Calculated properties

| Formula | Symmetry | Case | Method | Remark | Result | experiment |
|---|---|---|---|---|---|---|
| 21R-carborundum | - | Al substituting for Si (site 7 of 7), 4.76% Al doping | DFT-PBEsol | - | a 3.085 angstrom; cell parameter along the c axis 53.03 angstrom; average distance from the dopant site to its 4 nearest neighbors 1.983 angstrom; change in average atomic volume 0.778 % | - |
| zirconium(IV) carbide (ZrC) | - | (001)-oriented slab, ca. 9 Å thick | DFT-PBE | - | a 3.331 angstrom; mean nearest-neighbour distance 2.298 angstrom; distance between the outermost atomic planes 7.023 angstrom | - |
| MnSe | R-3m | I substituting for Se, 1 in 14 | DFT-PBEsol | - | a 3.755 angstrom; cell parameter along the c axis 9.223 angstrom; average distance from the dopant site to its 6 nearest neighbors 2.944 angstrom; change in average atomic volume 0.990 % | - |
| O6 Re1 W1 | P4/mmm | Ta substituting for W, 1-in-4 replacement | DFT-PBE | - | a 3.825 angstrom; cell parameter along the c axis 7.661 angstrom; average distance from the dopant site to its 6 nearest neighbors 1.965 angstrom; change in average atomic volume 1.004 % | - |
| potassium metazirconate (K$_2$ZrO$_3$) | Pnma | - | DFT-r2SCAN | - | a 5.885 angstrom; cell parameter along the b axis 10.46 angstrom; cell parameter along the c axis 6.961 angstrom | a = 5.93, b = 10.48, c = 7.03 Å (diffraction, on the paper's own axes) |
| vanadium aluminium carbide MAX phase | P6$_3$/mmc | - | DFT-r2SCAN | - | a 2.887 angstrom; cell parameter along the c axis 13.12 angstrom | a = 2.91, c = 13.1 Å (MAX phase, single crystal) |
| As1 Cu1 Ge1 | F-43m | - | DFT (LDA) | - | a 5.863 angstrom | - |
| Cl1 P1 Pb1 Sn1 | R3m | S substituting for P, 1-in-7 replacement | DFT-PBEsol | - | a 4.120 angstrom; cell parameter along the c axis 21.45 angstrom; average distance from the dopant site to its 6 nearest neighbors 2.910 angstrom; change in average atomic volume 0.529 % | - |
| rutile nickelous fluoride | P4$_2$/mnm | Au substituting for Ni, 1-in-8 replacement | DFT-PBEsol | not the ground state | a 4.656 angstrom; cell parameter along the c axis 3.162 angstrom; average distance from the dopant site to its 6 nearest neighbors 2.207 angstrom; change in average atomic volume 4.551 % | - |
| Ga1 Sb3 Se4 Te2 | Cm | - | PBE+D3(BJ) | - | a 19.06 angstrom; cell parameter along the b axis 4.031 angstrom; cell parameter along the c axis 6.975 angstrom; density ρ 6.276 g cm⁻³; mean nearest-neighbour distance 2.791 angstrom; β (conventional cell) 96.63 ° | - |
| Ag | Fm-3m | - | DFT-r2SCAN | - | a 4.107 angstrom | a = 4.086 Å (fcc) |
| Ge1 Se1 Sn4 Te4 | Cm | - | DFT-PBEsol | - | a 7.514 angstrom; cell parameter along the b axis 4.338 angstrom; cell parameter along the c axis 18.03 angstrom | - |
| Ge1 Si1 Sn1 | P-3m1 | P substituting for Si, 12.5% P doping | DFT-PBEsol | - | a 4.168 angstrom; cell parameter along the c axis 10.12 angstrom; average distance from the dopant site to its 4 nearest neighbors 2.465 angstrom; change in average atomic volume -0.202 % | - |
| In6Ga2PAs7 | Pm | Si substituting for Ga (next to 3 As and 1 P), 1 in 4 | DFT-r2SCAN | - | a 5.903 angstrom; cell parameter along the b axis 4.279 angstrom; cell parameter along the c axis 16.89 angstrom; average distance from the dopant site to its 4 nearest neighbors 2.411 angstrom; change in average atomic volume 0.120 % | - |
| ordered W$_{0.5}$Mo$_{0.5}$O$_2$ | Cmmm | - | DFT-r2SCAN | - | a 6.987 angstrom; cell parameter along the b axis 7.015 angstrom; cell parameter along the c axis 2.702 angstrom; density ρ 8.620 g cm⁻³; mean nearest-neighbour distance 1.967 angstrom; average distance between O and its 3 nearest neighbours 2.018 angstrom | - |
| ordered In$_{0.5}$Ga$_{0.5}$S | R3m | - | PBE+D3(BJ) | - | a 3.729 angstrom; cell parameter along the c axis 23.65 angstrom; density ρ 4.348 g cm⁻³; mean nearest-neighbour distance 2.445 angstrom; average interlayer distance d 7.883 angstrom | - |
| ordered Mg$_{0.5}$Zn$_{0.5}$O | P-4m2 | Cu substituting for Mg, 1-in-8 replacement | DFT (LDA) | - | a 3.233 angstrom; cell parameter along the c axis 4.364 angstrom; average distance from the dopant site to its 4 nearest neighbors 1.953 angstrom; change in average atomic volume -0.402 % | - |
| In2 Pd8 Se1 | P4/mmm | - | DFT (LDA) | - | a 3.963 angstrom; cell parameter along the c axis 10.88 angstrom | a = 4.005, c = 10.952 Å (powder diffraction) |
| Hf1 O8 Si2 Zr1 | I-4 | N substituting for O (site 1 of 2), 1-in-16 replacement | DFT-PBEsol | - | a 4.740 angstrom; cell parameter along the c axis 10.44 angstrom; mean dopant–nearest-neighbour distance 1.729 angstrom; change in average atomic volume 0.824 % | - |
| ZrTi3Si4 | Pm | - | DFT-PBE | - | a 5.099 angstrom; cell parameter along the b axis 3.688 angstrom; cell parameter along the c axis 6.674 angstrom | - |
| cuprite (red copper oxide) | - | - | DFT-r2SCAN | - | a 4.258 angstrom; density ρ 6.157 g cm⁻³; mean nearest-neighbour distance 1.844 angstrom; shortest nearest-neighbor distance 1.844 angstrom | a = 4.269 Å (cuprite), density 6 g/cm³ (293 to 298 K) |
| CuCr2S4 | I41/amd | - | DFT-PBE | - | a 6.962 angstrom; cell parameter along the c axis 9.845 angstrom | - |
| As2 B5 P3 | Imm2 | S substituting for P (site 2 of 2), 16.7% S doping | DFT-r2SCAN | - | a 3.298 angstrom; cell parameter along the b axis 16.34 angstrom; cell parameter along the c axis 4.620 angstrom; average distance from the dopant site to its 4 nearest neighbors 2.033 angstrom; change in average atomic volume 0.111 % | - |
| yttrium monoselenide (YSe) | I4/mmm | Cl substituting for Se, -2.4% biaxial strain in the (001) plane, 1/16 doping | DFT-PBEsol | - | a 3.928 angstrom; cell parameter along the c axis 5.704 angstrom; average distance from the dopant site to its 6 nearest neighbors 2.830 angstrom; change in average atomic volume -0.254 % | - |
| As1 I1 Rh1 | P3m1 | - | PBE+D3(BJ) | - | a 3.777 angstrom; density ρ 7.614 g cm⁻³; mean nearest-neighbour distance 2.556 angstrom; average interlayer distance d 5.380 angstrom | - |
| pyrite-type ruthenium(IV) sulfide | - | Cl substituting for S, 1-in-32 replacement | DFT-r2SCAN | - | a 5.640 angstrom; average distance from the dopant site to its 4 nearest neighbors 2.445 angstrom; change in average atomic volume 0.400 % | - |
| Al1 N3 Ti4 | P6$_3$/mmc | Ge substituting for Al, 25% Ge doping | DFT-PBE | - | a 3.000 angstrom; cell parameter along the c axis 23.31 angstrom; average distance from the dopant site to its 12 nearest neighbors 2.873 angstrom; change in average atomic volume -0.268 % | - |
| sodium nitrite (NaNO$_2$) | Imm2 | W substituting for Na, 1-in-8 replacement | DFT-PBEsol | - | a 3.417 angstrom; cell parameter along the b axis 5.361 angstrom; cell parameter along the c axis 5.385 angstrom; average distance from the dopant site to its 7 nearest neighbors 2.077 angstrom; change in average atomic volume -7.000 % | - |
| In3Ga2As5 | Cm | - | DFT-PBE | - | a 14.07 angstrom; cell parameter along the b axis 4.249 angstrom; cell parameter along the c axis 10.42 angstrom | - |
| titanium disulphide (TiS$_2$) | - | atomically thin sheet | DFT-PBE | - | a 3.412 angstrom; distance between the outermost atomic planes 2.841 angstrom | - |
| In1 La3 N1 | P4/mmm | Bi substituting for In, -1.2% equibiaxial strain parallel to (001), Bi doping level 16.7% | DFT-PBEsol | - | a 5.003 angstrom; cell parameter along the c axis 5.093 angstrom; average distance from the dopant site to its 12 nearest neighbors 3.565 angstrom; change in average atomic volume -0.039 % | - |
| Cd2 Hg1 S3 | I-4m2 | Cu substituting for Hg, 1-in-5 replacement | DFT-PBEsol | - | a 4.103 angstrom; cell parameter along the c axis 17.38 angstrom; average distance from the dopant site to its 4 nearest neighbors 2.280 angstrom; change in average atomic volume -2.737 % | - |